trigonal NbPtSSe3 in P3m1 | HSE06+D3(BJ) | atomic volume 20 Å^3/atom
Fe7Al in Fm-3m | GGA-PBEsol | atomic volume 11 Å^3/atom
1T-PdSe2 | rVV10 | atomic volume 21 Å^3/atom [experiment: PdSe2 (Pbca): volume = 21.20 Å³/atom (diffraction)]
CaAuMg3 in I4mm | MACE-MPA-0 (machine-learned potential) | elastic constant C44 20.37 GPa | polycrystalline Poisson's ratio ν (Hill average) 0.369